Compound  Space group  Case  expt.  Method  Remark  Result
orthorhombic Ag1 Au1 Ba4 O6  #63  at a pressure of 20 GPa  Ag1 Au1 Ba4 O6 (Cmcm): a = 13.275, b = 5.782, c = 11.396 Å (diffraction, on the paper's own axes)  r2SCAN meta-GGA  -  lattice parameter along the a axis 12.93 Å; length of lattice vector b 5.416 Å; lattice parameter c 10.52 Å; D_calc 8.564 g/cm³; mean NN distance 2.182 Å; shortest O–neighbor distance in the first coordination shell 1.976 Å
tetragonal Al3 Co1 Ni8 Ti4  #123  at a pressure of 8 GPa  -  r2SCAN meta-GGA  -  lattice parameter along the a axis 2.693 Å; lattice parameter c 26.15 Å; D_calc 7.015 g/cm³; mean NN distance 2.465 Å; ⟨d⟩ from the Ni site to its 13 NNs 2.604 Å
rhombohedral F2 La2 O1 Se1  #166  -  a = 4.181, c = 44.782 Å (single crystal, single-crystal X-ray diffraction)  r2SCAN meta-GGA  -  lattice parameter along the a axis 4.149 Å; lattice parameter c 44.59 Å; D_calc 6.158 g/cm³; mean NN distance 2.521 Å; shortest F–neighbor distance in the first coordination shell 2.403 Å; maximum first-shell F–neighbour separation r_max 2.730 Å
hexagonal Pd2 Sb1 Y1  #194  -  -  r2SCAN meta-GGA  -  lattice parameter along the a axis 4.529 Å; lattice parameter c 9.105 Å; D_calc 8.694 g/cm³; mean NN distance 2.803 Å
tetragonal Al1 Li1 Se4 Zn2  #82  -  -  HSE06 hybrid DFT  -  lattice parameter along the a axis 5.666 Å; lattice parameter c 11.45 Å; D_calc 4.343 g/cm³; mean NN distance 2.433 Å
75R-silicon carbide  -  -  a = 3.073, c = 218.657 Å (87R), density 3.21 g/cm³ (75R)  r2SCAN meta-GGA  -  lattice parameter along the a axis 3.078 Å; lattice parameter c 188.9 Å; D_calc 3.222 g/cm³; mean NN distance 1.885 Å; d_min(Si–any atom) 1.884 Å
Nb2Ni2Zn3  C2/m  -2% uniaxial strain along [010]  -  r2SCAN meta-GGA  -  lattice parameter along the a axis 8.724 Å; length of lattice vector b 3.849 Å; lattice parameter c 6.262 Å; D_calc 8.486 g/cm³; mean NN distance 2.446 Å; shortest Ni–neighbor distance in the first coordination shell 2.404 Å
triclinic C10H8FNO2S  #2  -  -  HSE06+D3  -  lattice parameter along the a axis 7.230 Å; length of lattice vector b 8.435 Å; lattice parameter c 8.571 Å; D_calc 1.566 g/cm³; mean NN distance 1.173 Å
rhombohedral Ga7 N1 P6  #160  -  -  r2SCAN meta-GGA  -  lattice parameter along the a axis 3.774 Å; lattice parameter c 64.55 Å; D_calc 4.303 g/cm³; mean NN distance 2.270 Å
triclinic C8 Si4 Ta1 Zr3  #1  -  -  DFT (PBEsol)  -  lattice parameter along the a axis 5.940 Å; length of lattice vector b 5.974 Å; lattice parameter c 6.611 Å; D_calc 5.552 g/cm³; mean NN distance 1.952 Å
monoclinic Ge2 O12 Y5  #12  -3.6% [100] uniaxial strain  -  r2SCAN meta-GGA  -  lattice parameter along the a axis 11.80 Å; length of lattice vector b 5.809 Å; lattice parameter c 7.253 Å; D_calc 5.439 g/cm³; mean NN distance 2.057 Å; shortest Y–neighbor distance in the first coordination shell 2.233 Å
monoclinic C2 N4 O4 S3  #15  at a pressure of 4.5 GPa  C2 N4 O4 S3 (C2/c): b = 8.436 Å (single crystal, 293 K, single-crystal X-ray diffraction, on the paper's own axes)  r2SCAN+D3(BJ)  -  lattice parameter along the a axis 12.68 Å; length of lattice vector b 8.025 Å; lattice parameter c 7.767 Å; D_calc 2.467 g/cm³; mean NN distance 1.376 Å; shortest S–neighbor distance in the first coordination shell 1.557 Å
V2Se3  R-3  -  -  DFT (PBEsol)  -  lattice parameter along the a axis 5.868 Å; lattice parameter c 17.82 Å; D_calc 6.353 g/cm³; mean NN distance 2.468 Å
Ba2LaTaO6  R-3  -  -  HSE06 hybrid DFT  -  lattice parameter along the a axis 6.138 Å; lattice parameter c 14.79 Å; D_calc 7.128 g/cm³; mean NN distance 2.179 Å; shortest O–neighbor distance in the first coordination shell 2.000 Å; maximum first-shell O–neighbour separation r_max 2.000 Å
orthorhombic tungsten diarsenide  #36  -  -  r2SCAN meta-GGA  -  lattice parameter along the a axis 3.301 Å; length of lattice vector b 11.73 Å; lattice parameter c 5.306 Å; D_calc 10.78 g/cm³; mean NN distance 2.464 Å; shortest As–neighbor distance in the first coordination shell 2.401 Å
monoclinic N5 Nb3 Ta1 V1  #8  -  -  r2SCAN meta-GGA  -  lattice parameter along the a axis 7.593 Å; length of lattice vector b 2.920 Å; lattice parameter c 9.880 Å; D_calc 9.239 g/cm³; mean NN distance 2.165 Å; interaxial angle β in the conventional cell 107.7 degrees
orthorhombic Al6 Ta1 V1  #65  +2% biaxial strain parallel to (010)  -  r2SCAN meta-GGA  -  lattice parameter along the a axis 5.472 Å; length of lattice vector b 16.00 Å; lattice parameter c 8.548 Å; D_calc 5.243 g/cm³; mean NN distance 2.657 Å; shortest V–neighbor distance in the first coordination shell 2.614 Å
HgZnSe2  Cm  +0.75% uniaxial strain along [11-20]  -  HSE06 hybrid DFT  -  lattice parameter along the a axis 7.299 Å; length of lattice vector b 4.192 Å; lattice parameter c 7.303 Å; D_calc 6.688 g/cm³; mean NN distance 2.522 Å; shortest Se–neighbor distance in the first coordination shell 2.460 Å
monoclinic Co1 Fe5 Ni1  #8  -4.5% biaxial strain parallel to (100)  -  r2SCAN meta-GGA  doubtful: two programs disagree under PBEsol  lattice parameter along the a axis 9.708 Å; maximum first-shell Ni–neighbour separation r_max 3.128 Å
monoclinic ordered Cd0.2Zn0.8Se0.6Te0.4  #8  +0.8% biaxial strain parallel to (001)  -  HSE06 hybrid DFT  -  lattice parameter along the a axis 14.05 Å; length of lattice vector b 4.240 Å; lattice parameter c 10.36 Å; D_calc 5.394 g/cm³; mean NN distance 2.539 Å; shortest Se–neighbor distance in the first coordination shell 2.489 Å
triclinic Al11 Cr4  #2  +2.4% [100] uniaxial strain  -  DFT (PBEsol)  -  lattice parameter along the a axis 5.159 Å; length of lattice vector b 5.101 Å; lattice parameter c 8.826 Å; D_calc 3.823 g/cm³; mean NN distance 2.507 Å; shortest Al–neighbor distance in the first coordination shell 2.457 Å
rhombohedral Cr1 Hf1 N7 Ti5  #160  -  -  DFT (PBEsol)  -  lattice parameter along the a axis 3.012 Å; lattice parameter c 50.66 Å; D_calc 7.108 g/cm³; mean NN distance 2.104 Å
tetragonal Cr1 Ni3 Ti4  #123  -  -  DFT (PBEsol)  -  lattice parameter along the a axis 2.972 Å; lattice parameter c 11.92 Å; D_calc 6.616 g/cm³; mean NN distance 2.563 Å
tetragonal Al1 Rh6 Zr1  #123  -1% biaxial strain parallel to (001)  -  r2SCAN meta-GGA  -  lattice parameter along the a axis 5.434 Å; lattice parameter c 3.893 Å; D_calc 10.62 g/cm³; mean NN distance 2.667 Å; shortest Rh–neighbor distance in the first coordination shell 2.624 Å; maximum first-shell Rh–neighbour separation r_max 2.810 Å
rhombohedral Cu3 Mo1 Ti3  #160  at a pressure of 4.5 GPa  -  r2SCAN meta-GGA  -  lattice parameter along the a axis 2.747 Å; lattice parameter c 45.81 Å; D_calc 7.158 g/cm³; mean NN distance 2.610 Å; shortest Cu–neighbor distance in the first coordination shell 2.482 Å; maximum first-shell Cu–neighbour separation r_max 2.747 Å
monoclinic plutonium  #11  -  Pu (α-Pu, P21/m): density 19.8 g/cm³  DFT (PBEsol)  doubtful  lattice parameter along the a axis 5.852 Å; length of lattice vector b 4.429 Å; lattice parameter c 10.70 Å; D_calc 23.93 g/cm³; mean NN distance 2.413 Å; interaxial angle β in the conventional cell 102.2 degrees
orthorhombic Ta3 W13  #38  +2% [010] uniaxial strain  -  r2SCAN meta-GGA  -  lattice parameter along the a axis 6.352 Å; length of lattice vector b 9.214 Å; lattice parameter c 8.979 Å; D_calc 18.53 g/cm³; mean NN distance 2.740 Å; shortest W–neighbor distance in the first coordination shell 2.716 Å
In5GaAs2Sb4  Cm  -0.5% biaxial strain in the (010) plane  -  r2SCAN meta-GGA  -  lattice parameter along the a axis 19.36 Å; length of lattice vector b 4.508 Å; lattice parameter c 8.938 Å; D_calc 5.601 g/cm³; mean NN distance 2.669 Å; shortest As–neighbor distance in the first coordination shell 2.485 Å
trigonal In1 Mo1 O4  #164  -  -  HSE06 hybrid DFT  -  lattice parameter along the a axis 5.863 Å; lattice parameter c 7.539 Å; D_calc 4.065 g/cm³; mean NN distance 1.883 Å
1T-titanium diselenide  -  +1.5% [1-100] uniaxial strain  unstrained TiSe2 (hexagonal, P-3m1): a = 3.53 Å, density 5.26 g/cm³  r2SCAN+D3(BJ)  -  lattice parameter along the a axis 3.575 Å; lattice parameter c 6.001 Å; D_calc 5.193 g/cm³; mean NN distance 2.547 Å; shortest Se–neighbor distance in the first coordination shell 2.547 Å; maximum first-shell Se–neighbour separation r_max 2.560 Å
trigonal B1 C1 Mg4  #156  -  -  r2SCAN meta-GGA  -  lattice parameter along the a axis 2.946 Å; lattice parameter c 11.70 Å; D_calc 2.266 g/cm³; mean NN distance 2.393 Å
Re3Ir  Pm-3m  -  -  r2SCAN meta-GGA  -  lattice parameter along the a axis 3.874 Å; D_calc 21.44 g/cm³; mean NN distance 2.739 Å; shortest Re–neighbor distance in the first coordination shell 2.739 Å; maximum first-shell Re–neighbour separation r_max 2.739 Å